Simulation summary

compound	symmetry	method	remark	result	lab value
CsTlCdTe2Se	#9	HSE06	-	computed smallest direct gap 1.20 eV	-
CsAgCuVTe4	#33	r²SCAN+rVV10	-	computed smallest direct gap 0.79 eV	-
Na2AgPO4	#31	HSE06	-	computed smallest direct gap 4.12 eV; ρ_calc 3.71 g/cc; formation energy with respect to competing phases -3 meV per atom	-
BaCaLa2O2F6	#51	HSE06	-	computed smallest direct gap 6.23 eV	-
Si4N5	#12	HSE06	-	computed smallest direct gap 4.73 eV	-
PtGaIrSiS2	#4	HSE06	-	computed smallest direct gap 1.71 eV; ρ_calc 9.22 g/cc; formation energy with respect to competing phases 76 meV per atom	-
InAl4As5	P21	HSE06	-	computed smallest direct gap 2.29 eV	-
HgCdTe2	P3m1	HSE06	-	computed smallest direct gap 0.55 eV; computed electronic band gap Eg with SOC included 0.26 eV	-
pyrochlore Gd2Sn2O7	-	HSE06	-	computed smallest direct gap 4.53 eV; computed electronic band gap Eg with SOC included 4.52 eV	band gap = 4.9 eV (experimental value quoted from Pei et al.)
TmGeO	#164	r2SCAN	4f levels left out	computed smallest direct gap 1.20 eV	-
MnV2O6	P42/mnm	r²SCANh	-	computed smallest direct gap 1.12 eV; ρ_calc 4.91 g/cc; formation energy with respect to competing phases 44 meV per atom	MnV2O6 (C2/m): smallest direct gap = 1.44 eV (powder, diffuse reflectance)
LiAlW2N4	#164	HSE06	-	computed smallest direct gap 1.36 eV; computed electronic band gap Eg with SOC included 0.94 eV	-